First-principles data

crystal & symmetry & case & method & result & measured \\
\hline
monoclinic Pb$_4$S$_2$SeTe(100) & C2/m & slab thickness = 14.0 Å & r²SCAN & calculated smallest direct gap 1.643 eV & - \\
rhombohedral BaZrO$_3$ (barium zirconium oxide) & R$\bar{3}$c & (10$\bar{1}$0) facet, slab thickness = 5.1 Å & HSEsol & calculated smallest direct gap 4.286 eV & bulk BaZrO3 (cubic perovskite, Pm-3m): smallest direct gap 4.86 eV (UV-visible transmittance) \\
rhombohedral TiSn$_2$S$_6$ (titanium tin sulfide) & R$\bar{3}$ & two-dimensional crystal, 1L nanosheet & HSE06+D3 & calculated smallest direct gap 1.608 eV & - \\
monoclinic HgTl$_2$SnI$_4$ (mercury thallium tin iodide) & C2/m & (010) facet, slab thickness = 7.0 Å & HSE12s & calculated smallest direct gap 2.093 eV & - \\
monoclinic K$_2$PbSn$_2$Se$_4$ (potassium lead tin selenide) & C2/m & (010) facet, slab thickness = 6.2 Å & HSE06 & calculated smallest direct gap 1.681 eV & - \\
hexagonal BN & - & - & r²SCAN & calculated smallest direct gap 5.195 eV & BN (hexagonal (layered), P63/mmc): smallest direct gap 6.42 eV (film, 300 K, photocurrent excitation spectroscopy) \\
monoclinic IrSiTe(100) & P2$_1$/c & slab thickness = 11.5 Å & HSEsol & calculated smallest direct gap 1.004 eV & - \\
rhombohedral CdPb$_3$S$_2$Se$_2$(11$\bar{2}$0) & R$\bar{3}$m & slab thickness = 10.4 Å & HISS+SOC & calculated smallest direct gap 0.859 eV & - \\
Ca3SiO4Br2 & P-1 & (110) surface, 8.8 Å film & r²SCAN+rVV10 & calculated smallest direct gap 4.027 eV & - \\
tetragonal CdTe (cadmium telluride) & P4$_2$/mnm & (001) facet, slab thickness = 11.5 Å & HSE06 & calculated smallest direct gap 2.121 eV & bulk CdTe (zinc blende, F-43m): band gap 1.5 eV \\
rhombohedral HfPt$_2$S$_6$ (hafnium platinum sulfide) & R$\bar{3}$ & two-dimensional crystal, 3L & HISS+SOC & calculated smallest direct gap 2.808 eV; hole mass (harmonic mean over directions) 0.731 m_e & - \\
orthorhombic ScGa$_2$N$_3$ (scandium gallium nitride) & Cmc2$_1$ & (010) facet, slab thickness = 8.6 Å & r²SCAN+D3(BJ)-ATM+SOC & calculated smallest direct gap 2.261 eV & - \\